r2SCAN+rVV10 predicts that AgCdAlTe3 in Cm has a mean atomic volume of 31.7 Å³ per atom.
r²SCAN gives LaV3O9 in P2_1/m a mean atomic volume of 13.3 Å³ per atom.
r²SCAN predicts that a substitutionally disordered alloy of AlxSc1−xF3 (x = 0.5) in R-3c has a mean atomic volume of 12.6 Å³ per atom.
r2SCAN+rVV10 predicts that a substitutionally disordered alloy of InxLa1−xTe (x = 0.733) in Fm-3m has a mean atomic volume of 33.1 Å³ per atom.
r²SCAN predicts that a substitutionally disordered alloy of GaxMo1−xAs (x = 0.867) in F-43m has a mean atomic volume of 23.1 Å³ per atom.
r²SCAN gives a random alloy of Ti3Al0.5Ga0.5 in P63/mmc a mean atomic volume of 16.4 Å³ per atom.
r²SCAN gives a substitutionally disordered alloy of Gd1.833Y1.167GaO6 in Cmc2_1 a mean atomic volume of 13.6 Å³ per atom.
r2SCAN+rVV10 gives CrTaS4 in P2/m a mean atomic volume of 19.9 Å³ per atom.
r²SCAN gives a substitutionally disordered alloy of ZnxMn1−xS (x = 0.25) in F-43m a mean atomic volume of 20.9 Å³ per atom.
r2SCAN+rVV10 predicts that Ba2Bi2Se5 in P-3m1 has a mean atomic volume of 31.9 Å³ per atom.
r²SCAN predicts that a substitutionally disordered alloy of Cu2Cd0.25Co0.75SnS4 in I-42m has a mean atomic volume of 19.8 Å³ per atom.
r2SCAN+U+rVV10 gives Co3TeO8 in R-3m a mean atomic volume of 10.6 Å³ per atom.
r2SCAN+rVV10 gives GdSbBr6 in C2 a mean atomic volume of 34.5 Å³ per atom.
r²SCAN gives a random alloy of Nb0.75V0.25Al3 in I4/mmm a mean atomic volume of 15.4 Å³ per atom.
r2SCAN+U gives Ti4CO5 in C2/m a mean atomic volume of 10.9 Å³ per atom.
r²SCAN predicts that Y5Hf3N8 in R-3m has a mean atomic volume of 13.3 Å³ per atom.
r2SCAN+U gives Ag6MnF12 in R-3 a mean atomic volume of 14.5 Å³ per atom.
r²SCAN predicts that a substitutionally disordered alloy of AlxMo1−xP (x = 0.75) in F-43m has a mean atomic volume of 20.4 Å³ per atom.
r2SCAN+rVV10 gives Ge3Te4 in R-3m a mean atomic volume of 27.2 Å³ per atom.
r2SCAN+rVV10 gives Y3C in Immm a mean atomic volume of 25.8 Å³ per atom.
r²SCAN gives a random alloy of BeTe0.108Se0.892 in F-43m a mean atomic volume of 17.8 Å³ per atom.
r²SCAN predicts that Sc4C5 in Pbam has a mean atomic volume of 12.8 Å³ per atom.
r²SCAN predicts that a substitutionally disordered alloy of W1−xVx (x = 0.25) in Im-3m has a mean atomic volume of 15.2 Å³ per atom.
r2SCAN+rVV10 predicts that anorpiment (As2S3) in P-1 has a mean atomic volume of 24.7 Å³ per atom. Measurements on it find a volume of 24.42 Å³/atom (diffraction).